## PbSe2 [Pa-3]
MACE-MPA-0 (machine-learned potential) results
cell volume per atom: 32 A^3/atom

## B2 VRu [Pm-3m]
TM results
cell volume per atom: 13 A^3/atom
measured: volume = 13.50 Å³/atom (diffraction)

## Mg2Zn4Se5Te [No. 143]
PBEsol results
cell volume per atom: 25 A^3/atom

## NbTiCN [R3m], at 7.5 GPa
PBEsol results
cell volume per atom: 10 A^3/atom

## Ba4O3F2 [C2/m]
r²SCAN+D4 results
cell volume per atom: 23 A^3/atom

## PdP2O6 [No. 53]
MACE-MPA-0 (machine-learned potential) results
cell volume per atom: 15 A^3/atom
measured: volume = 13.41 Å³/atom (diffraction)

## Zr2RuIn intermetallic [No. 123], at 16 gigapascals
TPSS results
cell volume per atom: 18 A^3/atom

## lanthanum oxide (LaO2) [No. 141]
PET-OMat-S (machine-learned potential) results
cell volume per atom: 21 A^3/atom

## Ag3As [Pmmn]
PBEsol results
cell volume per atom: 17 A^3/atom

## ScHfZn4 intermetallic [No. 123]
PET-MAD-S 1.6 (machine-learned potential) results
cell volume per atom: 17 A^3/atom

## MnFe2Ni [R-3m]
HSE06 results
cell volume per atom: 13 A^3/atom

## CdCu2Zn4 intermetallic [No. 139]
PET-OMAD-S (machine-learned potential) results
cell volume per atom: 14 A^3/atom